Bi2K3 [C2/c] by r²SCAN+rVV10 → formation energy -0.47 eV/atom
tetragonal Cr2CuO4 [I41/amd] by r2SCAN → net magnetic moment 0.00 μB/atom; vs observed: net moment 0.104 μB/atom (at 2 K, by SQUID magnetometry, on a powder)
Zr2Hf3Si4 (101) [P41212] by r2SCAN → surface energy 2.01 J/m2
Nd2BaS4 [I-42d] by HSE06 (remark: 4f levels left out) → theoretical band gap 2.77 eV
AlScMgO4 [R3m] by r2SCAN → electronic permittivity by r2SCAN 3.41
In2C3N6 [R-3c] by a fit to the RPA's screening (on r²SCAN's bands) → inverse range of the screening 1.30 Å⁻¹
Sc2O [R-3m] by r2SCAN → net magnetic moment 0.00 μB/atom
Cd3MgSe4 [P-43m] by HSE06+D3 → net magnetic moment 0.00 μB/atom
Fe5AlSi4 [P4/mmm] by r2SCAN → mean energy of a set of vacancies 1.30 eV
InNi2Y [Pmma] by r2SCAN → volume 17.6 Å³/atom
LuVO4 [Cmcm] by HSE06 → volume 14.5 Å³/atom; vs observed: LuVO4 (I41/amd): volume 12.80 Å³/atom (298 K, diffraction)
Hf15OsGe16 [Cm] by PBEsol → density 11.83 g/cm³, energy above competing phases 84 meV/atom, states at Fermi level 0.37 per eV per atom
ScY2N3 [P-3m1] by HSE06 → theoretical band gap 0.99 eV
NbTa5C6 (131) [C2/m] by r2SCAN → work function 3.57 eV
Cr7Ho8TeO32 [I222] by r²SCAN+U → formation energy -2.75 eV/atom
BaCuP [P63/mmc] by HSE06 → volume 23.6 Å³/atom
Al3FeMn2 (113) [P4/mmm] by r2SCAN (remark: on (113), N next to Al and Mn, H to Al and Fe) → energy of NH3's fragments side by side in r2SCAN -1.80 eV
Ga2FeF9 [P-3m1] by HSEsol → largest atomic moment 4.12 μB, magnetisation 0.00 T, lead of parallel spins over the best other order -5 meV per magnetic atom
C4O2N10 [P21/c] by r²SCAN+rVV10 → theoretical band gap 2.99 eV
cubic As4O6 by HSE06 → theoretical least direct gap 5.47 eV; vs observed: band gap 4.0 eV (senarmontite type)
Ti3SiO (110) [Cmcm] by RPA, on RPBE's structures → adsorption energy of CO in the RPA -2.62 eV
WZr3N6 [Ibca], elements: metals by r2SCAN → energy of the cheapest swap of two unlike atoms -0.25 eV
ZrTl2Te3 [P21/m] by r²SCAN+rVV10 → energy of the cheapest swap of two unlike atoms 1.71 eV
Ti2MnMgO6 (10-14) [R3] by r2SCAN → surface energy 1.07 J/m2
Nb3Sr2RbO10 [P4/mbm] by DD-RSH-CAM with spin-orbit coupling → theoretical band gap 4.64 eV
altaite (PbTe), neutral missing Pb atom, Pb-rich by r²SCAN+rVV10 → formation energy 2.12 eV
Al2O3 [Pbcn] by r2SCAN → shear modulus 164 GPa, Young's modulus 406 GPa; vs observed: Al2O3 (R-3c): shear modulus 158 GPa (ceramic, 298 K, commercial grade AD-999), Young's modulus 380 GPa (FP fiber)
Si2CN4 [Aea2] by r2SCAN → depth of the self-trapped hole's level 0.81 eV, hole self-trapping energy 0.288 eV
ZnMgTeSe [R3m] by HSE06 → theoretical least direct gap 2.48 eV
In32Sc15SbO72 [P3] by r2SCAN → volume 12.5 Å³/atom
Sn3In2Ba3 [Cmcm] by r²SCAN+rVV10 → formation energy -0.72 eV/atom
Y2RhSi2 [C2/m] by r²SCAN+rVV10 → volume 19.5 Å³/atom